Computed values

- RuIr2Co in Pmmm, 120° magnetic spiral: LDA net spin moment 0.0 μB/atom
- carbon bisulfide in P42/mnm, at p = 3 GPa: rev-vdW-DF2 average volume per atom 21 Å^3/atom
- YZnSn in P63/mmc: MACE-MPA-0 (machine-learned potential) ΔE_f -0.5 eV/atom
- LiScPb2O6 in P-31m: MACE-MPA-0 (machine-learned potential) ΔE_f -1.7 eV/atom
- TiNi4In3 in I4/mmm: r2SCAN mass per unit volume 8.906 g/cc, mean nearest-neighbor separation 2.635 Å, a-axis lattice constant 4.355 Å, c-axis lattice parameter 12.33 Å, Ni-site bond length averaged over the 12 nearest neighbours 2.790 Å
- Pt10PbGe in Pmmm, at the lattice parameters of Pt10SnPb: r2SCAN Θ_D (elastic) 179.4 K
- LaBaO2Br in I4mm, at the lattice parameters of LaPbO2Br: SevenNet-l3i5+D3(BJ) (machine-learned potential) polycrystalline shear modulus in the Voigt-Reuss-Hill approximation 19.30 GPa, E_Hill 50.96 GPa, elastic stiffness c11 98.75 GPa, elastic stiffness c12 48.38 GPa, elastic stiffness c13 29.03 GPa, elastic stiffness c33 50.02 GPa
- SnTe3 in Cmcm: LDA (remark: doubtful: it relaxed to a cell whose proportions differ from the given one's by over 8%) mean density of states in a window of roughly ±0.2 eV centred on E_F 0.466 states/eV per atom, ΔE relative to P4/nmm 22.25 meV per atom
- InCuFe2S4 in I-42m, +1.5% biaxial strain in the (001) plane: vdW-DF2 net spin moment 0.0 μB/atom
- C28H12F4N4O2S2 in P-1, at p = 4 GPa: HSE06+D3 theoretical band gap E_g 0.8 eV
- CeSb5 in C2/m: PBEsol+D4 mean density of states in a window of roughly ±0.4 eV centred on E_F 1.316 states/eV per atom
- Mn2Co3Si in P63/mmc: PBEsol B_0 174 GPa
- AgBC4As4 in P-43m: HSE03 threshold energy for strong absorption (10 per micrometer) 3.436 eV, optical reflectivity at a wavelength of 589 nm 14.92 %, index of refraction n for 589 nm light 2.259, k at 589 nm 0.000, index of refraction n for 193 nm light 0.886, k at 193 nm 0.840
- Gd2S3-type Y2O3 in Pnma, at 7.5 GPa: r2SCAN average volume per atom 12 Å^3/atom; vs experimental value: Y2O3 (Ia-3) at ambient pressure: volume 15.07 Å³/atom (298 K, diffraction)
- RuPtCu2Al2 in Fmm2: r2SCAN ΔE_f -0.1 eV/atom
- alpha-B in R-3m, +1.6% biaxial strain in the (11-20) plane: PET-OMAD-S (machine-learned potential) ΔE vs. the undeformed cell 5.858 meV per atom, mean biaxial stress (tension positive) 7.963 GPa
- HfZr5N6 in P-62m: PBEsol elastic stiffness c33 471.4 GPa, elastic stiffness c44 101.1 GPa, ν (Hill average) 0.347, longitudinal sound velocity v_l (polycrystalline) 6.488 km/s, S-wave velocity of the polycrystalline material 3.138 km/s, Θ_D (elastic) 448.2 K
- V8O15 in P-1, uniaxial strain ∥ [010]: +2.25%: SevenNet-l3i5 (machine-learned potential) average volume per atom 11 Å^3/atom; vs experimental value: unstrained V8O15 (P-1): volume 9.90 Å³/atom (diffraction)
- Ge2Si11C in Imm2: PET-OMat-S (machine-learned potential) frequency of the lowest Γ-point optical mode (negative values denote imaginary frequencies) 73.68 cm⁻¹
- HMnOBr in Cmc21: SevenNet-l3i5 (machine-learned potential) average volume per atom 16 Å^3/atom
- Pd7Al3 in C2/m: r2SCAN a-axis lattice constant 13.59 Å, lattice parameter b 4.054 Å, c-axis lattice parameter 5.415 Å, mass per unit volume 9.507 g/cc, mean nearest-neighbor separation 2.536 Å, β angle of the conventional unit cell 104.8 degrees
- ZrTaSi3C5 in Cm: r2SCAN mean density of states in a window of roughly ±0.2 eV centred on E_F 0.183 states/eV per atom
- Al3As2Se in P-3m1: SevenNet-l3i5 (machine-learned potential) (remark: without LO-TO splitting) ω_max(Γ) 288 cm⁻¹
- C5H12N2S in P21/c: r2SCAN+D3(BJ) m_h* (harmonic average over directions) 3.255 mₑ
- PbCdF4 in P4/mmm, at p = 20 GPa: PET-OMat-S+D3(BJ) (machine-learned potential) average volume per atom 13 Å^3/atom
- La2AgSi in Fm-3m: optB86b-vdW (remark: without LO-TO splitting) ω_max(Γ) 188 cm⁻¹
- Co3Ni in Pm-3m, at p = 8 GPa: r2SCAN mean density of states in a window of roughly ±0.2 eV centred on E_F 0.776 states/eV per atom, mean Fermi velocity ⟨v_F⟩ 3.621 10⁵ m/s, spin polarization near the Fermi level -69.84 %, highest spin magnetic moment among all atomic sites 1.878 Bohr magnetons
- Rh5Al3 in Cmmm: SCAN+rVV10 mean density of states in a window of roughly ±0.2 eV centred on E_F 0.511 states/eV per atom
- AgAuCdSiSe4 in I-4: PBEsol (remark: without LO-TO splitting) ω_max(Γ) 388 cm⁻¹
- C4H6N4O4 in R-3, at p = 6 GPa: MACE-MPA-0+D3(BJ) (machine-learned potential) (remark: without LO-TO splitting) ω_max(Γ) 3422 cm⁻¹
- Co3Pd2Si5 in C2/m: r2SCAN mean density of states in a window of roughly ±0.2 eV centred on E_F 0.411 states/eV per atom
- Hf4PtPd in P4/mmm, +1.5% equibiaxial strain in (001): r2SCAN average volume per atom 19 Å^3/atom